[PET-OMat-S (machine-learned potential)] MnHgSSe (R3m) (remark: not the ground state): energy of formation = -0.3 eV/atom
[PBEsol] tetragonal AuIn (No. 123), initially P4/mmm: energy of formation = -0.1 eV/atom; vs experimental value: AuIn (phase not stated): formation enthalpy = -10.8 kcal/mol, or -0.234 eV/atom (298.15 K)
[LDA] hexagonal ReO3 (No. 182): energy of formation = -1.9 eV/atom; vs experimental value: ReO3 (cubic, Pm-3m): formation enthalpy = -611 kJ/mol (298 K)
[PET-OMAD-S (machine-learned potential)] trigonal InB3Al2N6 (No. 156): energy of formation = -0.7 eV/atom
[rSCAN] trigonal In2AlPSb2 (No. 156) (remark: doubtful: it includes the strain energy of another functional's geometry): energy of formation = -0.3 eV/atom
[r2SCAN+D3(BJ)] low cristobalite (SiO2): energy of formation = -3.0 eV/atom; vs experimental value: formation enthalpy = -909.5 kJ/mol (α-cristobalite, 298 K)
[PET-OMAD-S (machine-learned potential)] orthorhombic ScTaAl2As2 (No. 22): energy of formation = -0.5 eV/atom
[r2SCAN] trigonal GaAlAsP3 (No. 156): energy of formation = -0.2 eV/atom
[r2SCAN+rVV10] orthorhombic PbZrO3 (No. 38) (remark: doubtful: it includes the strain energy of another functional's geometry): energy of formation = -2.8 eV/atom
[r2SCAN] orthorhombic KScHf2O6 (No. 38): energy of formation = -3.4 eV/atom
[r2SCAN+rVV10] orthorhombic WHfS4 (No. 65) (remark: doubtful: it includes the strain energy of another functional's geometry): energy of formation = -1.0 eV/atom
[MACE-MPA-0 (machine-learned potential)] tetragonal ErTaO4 (No. 119): energy of formation = -3.4 eV/atom
[PW91] LaNbO4 (P-4m2) (remark: doubtful: it includes the strain energy of another functional's geometry): energy of formation = -2.8 eV/atom
[AM05] tetragonal BaLaCu2O6 (No. 123) (remark: doubtful: it includes the strain energy of another functional's geometry): energy of formation = -1.7 eV/atom
[PBE+U] tetragonal Ca2ScFe3O8 (No. 123): energy of formation = -2.5 eV/atom
[PBEsol] MgSnO3 (P4mm) (remark: doubtful: it includes the strain energy of another functional's geometry): energy of formation = -1.7 eV/atom
[PBEsol] orthorhombic HfTiCu2Ge2 (No. 63): energy of formation = -0.5 eV/atom
[LDA] hexagonal TiIn (No. 187) (remark: doubtful: it includes the strain energy of another functional's geometry): energy of formation = 0.0 eV/atom
[PBE] CoPtTe2 (P-3m1): energy of formation = -0.1 eV/atom
[optB88-vdW] alpha-BiNbO4 (remark: doubtful: it includes the strain energy of another functional's geometry): energy of formation = -2.4 eV/atom
[PBEsol] rhombohedral BaAl2NbO6 (No. 155): energy of formation = -2.6 eV/atom
[LAK] orthorhombic LiBSTe (No. 25) (remark: doubtful: it includes the strain energy of another functional's geometry): energy of formation = -0.4 eV/atom
[PW91] InAgO (Cmme): energy of formation = -0.4 eV/atom
[PET-OMat-S (machine-learned potential)] cubic Mg3ZnSe4 (No. 215): energy of formation = -1.1 eV/atom
[WC] cubic CaSO4 (No. 216): energy of formation = -2.0 eV/atom; vs experimental value: CaSO4 (Cmcm): formation enthalpy = -1434 kJ/mol (high-temperature oxide melt solution calorimetry)
[optB88-vdW] hexagonal WN (No. 194): energy of formation = -0.4 eV/atom; vs experimental value: WN (δ, WC-type, P-6m2): formation enthalpy = -24.5 kJ/mol, or -0.127 eV/atom (298 K)
[PET-MAD-S 1.6 (machine-learned potential)] tetragonal LiInTa2N4 (No. 119): energy of formation = -0.8 eV/atom
[PBE+D3(BJ)] trigonal Hg2Cd2S3Se (No. 156) (remark: doubtful: it includes the strain energy of another functional's geometry): energy of formation = -0.4 eV/atom
[MS2] ZnTiO2Cl2 (Pmm2) (remark: doubtful: it includes the strain energy of another functional's geometry): energy of formation = -2.0 eV/atom
[PBEsol] In3AlP2Bi2 (R3m): energy of formation = 0.0 eV/atom
[MACE-MPA-0+D3(BJ) (machine-learned potential)] Hf2ZrSnS8 (I-42m): energy of formation = -1.3 eV/atom
[revTPSS] rhombohedral Li2TaNbO6 (No. 148): energy of formation = -2.5 eV/atom